{"compound": "olivine-type CaGaO₄Y", "method": "r2SCAN+rVV10", "magnetic moment [μ_B/atom]": 0.0}
{"compound": "GeHf₂Sb", "space_group": "P6₃/mmc, hexagonal", "method": "r2SCAN meta-GGA", "atomic volume [Å^3/atom]": 22}
{"compound": "RbHf₄N₅ (rubidium hafnium nitride)", "space_group": "R3m, rhombohedral", "method": "r2SCAN meta-GGA", "shear modulus [GPa]": 107, "Young's modulus [GPa]": 267}
{"compound": "SrCrO₃ (strontium chromium oxide)", "space_group": "P4/mmm, tetragonal", "method": "HSE06 hybrid DFT", "theoretical bandgap [eV]": 2.0}
{"compound": "BaRuO₃ (barium ruthenium oxide)", "space_group": "P2₁/m, monoclinic", "method": "r2SCAN meta-GGA", "theoretical bandgap [eV]": 0.5}
{"compound": "hexagonal B₂V", "method": "revTPSS", "heat of formation [eV atom⁻¹]": -0.8, "expt.": "formation enthalpy = -203.76 kJ/mol (298 K)"}
{"compound": "Al₂AsIr₃KNiPdSbZr₂", "space_group": "P3m1, trigonal", "method": "r2SCAN meta-GGA", "D_calc [g/cc]": 8.92, "energy of cohesion [eV atom⁻¹]": 5.42, "electronic DOS g(E_F) [per eV per atom]": 0.327}
{"compound": "Br₉C₂CaPr₅", "space_group": "Cm, monoclinic", "method": "r2SCAN meta-GGA", "remark": "4f moments left out", "magnetic moment [μ_B/atom]": 0.0}
{"compound": "Cu6As", "space_group": "P63/m", "method": "r2SCAN meta-GGA", "heat of formation [eV atom⁻¹]": 0.0}
{"compound": "Pd5RhTe4", "space_group": "P1", "method": "r2SCAN meta-GGA", "bulk modulus [GPa]": 92}
{"compound": "(001)-oriented intermetallic Y₂Pd surface", "space_group": "I4/mmm, tetragonal", "method": "r2SCAN meta-GGA", "E_vac − E_F [eV]": 3.5}
{"compound": "Ra4TiO6", "space_group": "Cmcm", "method": "r2SCAN meta-GGA", "magnetic moment [μ_B/atom]": 0.0}
{"compound": "KHgF₃ (potassium mercury fluoride)", "space_group": "Pnma, orthorhombic", "method": "r2SCAN meta-GGA", "heat of formation [eV atom⁻¹]": -2.2}
{"compound": "PbHf₇Zr₈O₃₂ (lead hafnium zirconium oxide)", "space_group": "I-42m, tetragonal", "method": "HSE06 hybrid DFT", "theoretical bandgap [eV]": 4.2}
{"compound": "Ge₄In₅Se₁₄", "space_group": "C2/m, monoclinic", "method": "r2SCAN+rVV10", "shear modulus [GPa]": 16, "Young's modulus [GPa]": 42}
{"compound": "cubic antiperovskite GeOSr₃", "space_group": "Pm-3m, cubic", "system": "face: (0 0 1)", "method": "r2SCAN+rVV10", "surface energy γ of the (001) face with its energetically favored termination [J/m²]": 0.81, "(001) work function for the energetically most favorable termination [eV]": 2.75}
{"compound": "Hg₃S₂Se₄Zn₃", "space_group": "C2, monoclinic", "method": "DD-r2SCANH with spin-orbit coupling", "theoretical bandgap [eV]": 1.6}
{"compound": "IrPt12Ag13", "space_group": "R-3", "method": "r2SCAN meta-GGA", "theoretical bandgap [eV]": 0.0}
{"compound": "CaScSb (calcium scandium antimonide)", "space_group": "P4/nmm, tetragonal", "method": "DFT (PBEsol)", "shear modulus [GPa]": 31, "Young's modulus [GPa]": 77}
{"compound": "intermetallic AcRh", "space_group": "P6₃/mmc, hexagonal", "method": "DFT (PBEsol)", "atomic volume [Å^3/atom]": 26}
{"compound": "NiAs-type PtSn", "method": "DFT (PBEsol)", "shear modulus [GPa]": 47, "Young's modulus [GPa]": 128}
{"compound": "enargite-type Cu₃PS₄", "method": "r2SCAN meta-GGA", "shear modulus [GPa]": 39, "Young's modulus [GPa]": 102}
{"compound": "NbMoN₃ (niobium molybdenum nitride)", "space_group": "Cmcm, orthorhombic", "method": "r2SCAN meta-GGA", "D_calc [g/cc]": 7.55, "energy relative to competing phases [meV per atom]": 156, "energy of cohesion [eV atom⁻¹]": 5.96, "electronic DOS g(E_F) [per eV per atom]": 0.30}
{"compound": "intermetallic CeNi₅", "space_group": "P6/mmm, hexagonal", "method": "r2SCAN meta-GGA", "bulk modulus [GPa]": 162}
{"compound": "KTaN₂ (potassium tantalum nitride)", "space_group": "P4/nmm, tetragonal", "method": "HSE06 hybrid DFT", "theoretical direct gap E_g^dir [eV]": 1.04, "theoretical electronic band gap E_g with SOC included [eV]": 0.93, "expt.": "KTaN2 (Pbca): band gap = 2.5 eV (powder, diffuse reflectance)"}
{"compound": "intermetallic Ru₅ZnAl₇", "space_group": "P-1, triclinic", "method": "r2SCAN meta-GGA", "bulk modulus [GPa]": 188}
{"compound": "Ca₃Pb₂SnTe₆ (calcium lead tin telluride)", "space_group": "C2/m, monoclinic", "method": "HSE06 hybrid DFT", "theoretical direct gap E_g^dir [eV]": 1.81, "theoretical electronic band gap E_g with SOC included [eV]": 1.14}
{"compound": "Al₃BN₄", "space_group": "Cm, monoclinic", "method": "r2SCAN meta-GGA", "atomic volume [Å^3/atom]": 9}
{"compound": "Ba₁₅Cu₈O₄₈PdW₈", "space_group": "Pmm2, orthorhombic", "method": "r2SCAN+U", "bulk modulus [GPa]": 118}
{"compound": "Sc6GeS3", "space_group": "P21/m", "method": "r2SCAN+rVV10", "bulk modulus [GPa]": 87}
{"compound": "BO₃PSr₃", "space_group": "P6₃/mmc, hexagonal", "method": "HSE06 hybrid DFT", "theoretical bandgap [eV]": 2.9}
{"compound": "Mn₂N₃Si", "space_group": "Cmc2₁, orthorhombic", "method": "r2SCAN meta-GGA", "bulk modulus [GPa]": 166}